1. InGaSb2 (P3m1): PET-MAD-S 1.6 (machine-learned potential) volume 32.0 Å³ per atom
2. GeSiO4 (Cmmm), -1.5% biaxial strain in the (001) plane: PET-OMat-S (machine-learned potential) volume 8.7 Å³ per atom
3. nickel: r2SCAN volume 10.6 Å³ per atom; vs observed: volume 10.94 Å³/atom (293 K, diffraction)
4. B3 magnesium oxide: PBE volume 12.6 Å³ per atom; vs observed: MgO (Fm-3m): volume 9.34 Å³/atom (diffraction)
5. palladium: r2SCAN volume 15.0 Å³ per atom; vs observed: volume 14.71 Å³/atom (diffraction)
6. ordered W0.5Mo0.5O3 (P4cc, tetragonal): PBEsol volume 13.5 Å³ per atom
7. NbTi (Pm-3m): PET-OMat-S (machine-learned potential) volume 17.5 Å³ per atom
8. TaAl (C2/m, monoclinic): PBE volume 17.0 Å³ per atom